DFT results

With DFT (PBEsol), we obtain for As3SbSe3Te3 (space group Cm) an average of the 6 shortest interatomic distances from the As site of 2.826 angstrom.
Calculations on GeSi7 (space group Pmm2) with DFT (PBE) yield a theoretical lowest direct band-gap energy E_dir of 0.658 eV.
With DFT (PBEsol), we obtain for LiScTe4 (space group P21/c) (+1.5% shear strain between [010] and [001]) an average nearest-neighbor distance ⟨d_NN⟩ of 2.818 angstrom, a shortest Li nearest-neighbour distance of 2.865 angstrom and a distance from lithium to the furthest atom in its first coordination sphere of 2.950 angstrom.
Experimentally, Sr2NiWO6 (I4/m) has a band gap of 3.17 eV (powder, diffuse reflectance). With DFT-LDA, we obtain for cubic double perovskite Sr2NiWO6 a theoretical band-gap energy of 0.49 eV.
With DFT (r2SCAN), we obtain for Ga3InN4 (space group Cm) a ΔH_f of -0.46 eV atom⁻¹.
Calculations on Sr2ZrHfO6 (space group P4/mmm) (at 16 GPa) with DFT (PBEsol) (remark: doubtful) yield a directional harmonic mean hole mass ⟨1/m_h*⟩⁻¹ of 1.151 m_e.
Calculations on BaCaTiZrO6 (space group F-43m) with DFT (r2SCAN) yield an atomic volume of 13.2 Å³/atom.
Calculations on Sc4InGaN6 (space group C2/m) (biaxial ε_∥ = -1.5%, (001) plane) with DFT (PBE) yield an E(ε) − E(0) of 5.664 meV/atom and a mean biaxial stress (tension positive) of -5.366 GPa.
With rev-vdW-DF2, we obtain for MgGeO2 (space group Cmc2_1) (-0.75% [010] uniaxial strain) a directional harmonic mean hole mass ⟨1/m_h*⟩⁻¹ of 0.963 m_e, an E(ε) − E(0) of 0.228 meV/atom and a uniaxial stress (+ tensile, − compressive) of -0.622 GPa.
Calculations on Ni8GeSi7 (space group Cm) (biaxial ε_∥ = -1.5%, (001) plane) with DFT-LDA yield a theoretical band-gap energy of 0.00 eV.
Calculations on Sc2InAlN4 (space group P4/mmm) (-0.5% uniaxial strain along [001]) with DFT (PBEsol) yield a ⟨ε_⊥⟩ of 0.126 %.
With PET-MAD-S 1.6 (machine-learned potential), we obtain for SnSi3C2Ge2 (space group P3m1) a G_H of 58.42 GPa, a VRH-averaged elastic modulus E of 147.8 GPa, an elastic constant C11 of 179.8 GPa, an elastic constant C12 of 64.26 GPa, an elastic constant C13 of 52.44 GPa and an elastic constant C33 of 253.8 GPa.
Calculations on vacancy-ordered double perovskite Rb2SnCl6 with PBEsol+D3(BJ) yield a G_H of 10.42 GPa, a VRH-averaged elastic modulus E of 26.52 GPa, an elastic constant C11 of 28.70 GPa, an elastic constant C12 of 14.84 GPa and an elastic constant C44 of 13.69 GPa.
Calculations on LaYNb2O8 (space group C2) (+6.75% shear strain between [100] and [010]) with DFT (PBEsol) yield a theoretical band-gap energy of 3.62 eV.
Calculations on TaW (space group Cmmm) (+2% uniaxial strain along [010]) with DFT (PBE) yield a distance from tungsten to the furthest atom in its first coordination sphere of 2.855 angstrom and a ⟨ε_⊥⟩ of -0.626 %.
With GW (G0W0@PBE), we obtain for Mg2ZnO3 (space group P-3m1) (+2.4% (0001) biaxial strain, out-of-plane dimension fixed) a theoretical band-gap energy of 5.10 eV.
Calculations on SiSn (space group Pmma) (-1.2% biaxial strain in the (100) plane) with DFT (PBEsol) yield a distance from silicon to the furthest atom in its first coordination sphere of 2.568 angstrom and a strain component in the direction normal to (100) of 0.720 %.
Calculations on Sr2MnVO6 (space group P4/mmm) with PET-OMat-S (machine-learned potential) yield an incompressibility of 126 GPa.
With DFT (PBE), we obtain for Ge2STe (space group Cm) (uniaxial strain ∥ [100]: +2.4%, transverse dimensions constant) (remark: doubtful: the result may have an error that comes from the set-up or the analysis) a distance from germanium to the furthest atom in its first coordination sphere of 3.320 angstrom.
Measurements on MgZnO2 (alloy, P63mc) find a band gap of 4.5 eV (film). With PBE+D3(BJ), we obtain for MgZnO2 (space group P3m1) (biaxial ε_∥ = +0.8%, (0001) plane) a theoretical lowest direct band-gap energy E_dir of 1.786 eV.
With DFT (PBEsol), we obtain for Ba2LaCu2TaO8 (space group P4/mmm) a ΔH_f of -2.51 eV atom⁻¹.
In the lab, Sn (Fd-3m) shows a Debye temperature of 210 K (gray). In the lab, Sn (I41/amd) shows a transverse speed of sound of 1.67 km/s (polycrystal, 295 K). In the lab, Sn (body-centred tetragonal, I41/amd) shows a Knoop hardness of 7 kgf/mm². In the lab, Sn (phase not stated) shows a longitudinal speed of sound of 3.32 km/s (bulk (plate) velocity). In the lab, Sn (tetragonal, I41/amd) shows a Poisson's ratio of 0.33 (298 K). With DFT (r2SCAN), we obtain for alpha-Sn (space group Fd-3m) a ν (Hill average) of 0.254, a theoretical Vickers hardness (H_v, empirical model) of 3.826 GPa, a longitudinal wave velocity of the polycrystalline aggregate of 3.712 km/s, a S-wave velocity of the polycrystalline material of 2.132 km/s and a Θ_D (elastic) of 214.8 K.
Calculations on CdMgBr2I2 (space group Pmm2) (applied [010]–[001] shear of +1.2%) with PET-OMat-S+D3(BJ) (machine-learned potential) yield an E(ε) − E(0) of 0.126 meV/atom and a shear component of the stress tensor of 0.087 GPa.
Experiment gives unstrained YVO4 (I41/amd) a band gap of 3.78 eV (optical absorption). Calculations on YVO4 (space group I4_1/amd) (uniaxial strain ∥ [110]: +3%, transverse dimensions constant) with DFT (PBEsol) yield a theoretical band-gap energy of 2.88 eV.
With PET-OMat-S (machine-learned potential), we obtain for SnSi4C5 (space group I-4) an atomic volume of 11.5 Å³/atom.
Calculations on SnPbGeSi (space group Pmm2) with DFT (PBEsol) yield an atomic volume of 29.1 Å³/atom.
With DFT (PBE), we obtain for NiCu3 (space group Pmmm) (biaxial ε_∥ = -1.2%, (001) plane) (remark: doubtful) a D(E) averaged from about 0.2 eV below to about 0.2 eV above E_F of 0.513 states/eV per atom.
With DFT (r2SCAN), we obtain for YAl2 (space group Fd-3m) (remark: without LO-TO splitting) a maximum zone-center phonon frequency (no LO-TO splitting) of 392 cm-1.
Calculations on CaFe2OS2 (space group Pmmn) with DFT (PBEsol) yield a ΔH_f of -1.19 eV atom⁻¹.
With RPBE, we obtain for LaYTi2O6 (space group P4/mmm) (at a pressure of 9 GPa) a D(E) averaged from about 0.2 eV below to about 0.2 eV above E_F of 0.383 states/eV per atom.
With DFT (PBEsol), we obtain for In3GaP3Bi (space group Pmm2) a D(E) averaged from about 0.2 eV below to about 0.2 eV above E_F of 0.067 states/eV per atom.
Experiment gives AgNbO3 (phase not stated) a band gap of 2.9 eV. With DFT (r2SCAN), we obtain for AgNbO3 (space group Fd-3m) a theoretical band-gap energy of 1.33 eV.